First-principles data

SCAN run on tetragonal WSi2 finished: volume = 13.3 Å³/atom; vs experiment: volume 13.48 Å³/atom (diffraction)
DFT-r2SCAN run on ordered In0.5Ga0.5P0.5Sb0.5 in Pmm2, +2.4% biaxial strain in the (100) plane finished: volume = 28.1 Å³/atom
DFT-PBE run on rock-salt YSb finished: volume = 29.9 Å³/atom; vs experiment: volume 29.28 Å³/atom (diffraction)
PBE+D3 run on Ca4NSbBr2 in I-4m2 finished: volume = 26.7 Å³/atom
DFT-PBE run on PtCoRu2Si8 in P2/m finished: volume = 15.0 Å³/atom
DFT (LDA) run on Hg3SeTe2 in P3m1 finished: volume = 31.9 Å³/atom
DFT-PBEsol run on TaFeLaCsO6 in F-43m finished: volume = 13.0 Å³/atom
PET-OMat-S (machine-learned potential) run on Ga7N2P5 in R3m, +0.5% biaxial strain in the (0001) plane finished: volume = 18.3 Å³/atom
DFT-PBE run on ordered In0.25Ga0.25Al0.5Sb in P-4m2 finished: volume = 31.6 Å³/atom
SevenNet-l3i5 (machine-learned potential) run on ordered In0.5GaAl0.5O3 in R3 finished: volume = 10.5 Å³/atom
DFT-PBE run on FeZrSr2O6 in Fm-3m (remark: doubtful) finished: volume = 12.5 Å³/atom
DFT-PBEsol run on ordered Ba0.5Ca0.5RuO3 in P4/mmm, at 10 GPa finished: volume = 11.5 Å³/atom
PBE+U run on NaMnAsO4 in Pnma finished: volume = 13.4 Å³/atom; vs experiment: volume 12.76 Å³/atom (diffraction)
optB86b-vdW run on In2ScYN4 in Pmm2 finished: volume = 12.9 Å³/atom
PET-OMat-S (machine-learned potential) run on MnLi2SiO4 in Fmm2 finished: volume = 10.8 Å³/atom; vs experiment: MnLi2SiO4 (Pmn21): volume 10.52 Å³/atom (295 K, diffraction)
DFT-r2SCAN run on ordered Na0.75Li0.25NbO3 in C2, -0.75% biaxial strain in the (001) plane finished: volume = 13.3 Å³/atom